DFT results

| compound | symmetry | system | theory | remark | magnetic moment [μB per atom] | measured |
|---|---|---|---|---|---|---|
| D03 AlFe3 | - | -3.6% axial strain along [111] at fixed cross-section | LDA | - | 0.76 | unstrained AlFe3 (Fm-3m): saturation moment per atom = 1.3 μB |
| CrLaO3 | Imma | - | r²SCAN | - | 0.00 | - |
| CuPd5Ti2 | I4/mmm | - | r²SCAN | - | 0.15 | - |
| beta-O | - | pressurized to 0.5 GPa | TPSS | - | 1.00 | - |
| AlNiRh | P3m1 | - | r²SCAN | doubtful | 0.29 | - |
| Mn5Ni | P4/mmm | - | LDA | doubtful | 0.00 | - |
| Cd12YGd3 | P-6m2 | - | HSE | - | 1.40 | - |
| CaSb2RuO6 | R3 | -3% uniaxial strain along [0001] | HSE | - | 0.20 | - |
| CuEuAs | P4/nmm | - | HSE | - | 2.33 | CuEuAs (hexagonal BeZrSi-type, P63/mmc): saturation moment per atom = 2.347 μB (single crystal, in a saturating field, 2 K, magnetometry) |
| VCrRbCl6 | P-31m | - | GGA-PBEsol | - | 0.67 | - |
| NiCo3Rh | Imm2 | - | HISS | - | 0.00 | - |
| FeRu7 | Fm-3m | - | r²SCAN | - | 0.26 | - |
| Co4Al2WMo | Amm2 | in the unit cell of MoWIr2Co4 | GGA-PBEsol | - | 0.10 | - |
| La2NiPtO6 | P21/c | spins alternating (001) planes | HSE | - | 0.00 | - |
| MnKF3 | I4/mcm | +3% [001] uniaxial strain | LDA | not the ground state | 1.00 | - |
| Fe2Nb | Fd-3m | - | GGA-PBEsol | - | 0.55 | - |
| RuFeCa3Se8 | R3m | - | v2-sregTM | - | 0.29 | - |
| GaCu2Mn | Fm-3m | initially I4/mmm | r²SCAN | - | 0.98 | - |
| GaCoFeRu | P4_2/mmc | - | GGA-PBEsol | - | 1.06 | - |
| NiCo3 | Pm-3m | pressurized to 8 GPa | vdW-DF-cx | - | 1.35 | - |
| Ba3SrRh2O9 | P-3m1 | at 6 GPa | WC | - | 0.27 | - |
| CdMoF6 | R-3 | on the lattice of MgMoF6 | GGA-PBEsol | - | 0.25 | - |
| NiFeP | P-62m | - | BEEF-vdW | - | 0.43 | - |
| MnInAgTe2 | I-4m2 | - | HSE | - | 0.00 | - |
| Dy2O2Se | P-3m1 | - | EV93 | - | 2.00 | - |
| C18H19I2FeN6O3S2 | Cc | - | optPBE-vdW | - | 0.02 | - |
| Al6CrHf | P4/mmm | - | optB88-vdW+SOC | - | 0.19 | - |
| Mn6Si | R-3m | - | LDA | - | 0.51 | - |
| AgMnSc2C | P4/mmm | under +0.75% shear between [001] and [110] | GGA-PBEsol | - | 0.00 | - |
| AgNpCsS3 | Cmcm | - | LDA | - | 0.50 | - |
| Ir4Fe | C2/m | -2% (001) biaxial strain | GGA-PBEsol | - | 0.00 | - |
| V2CuO6 | P-1 | - | rMS-RPBEl | - | 0.11 | - |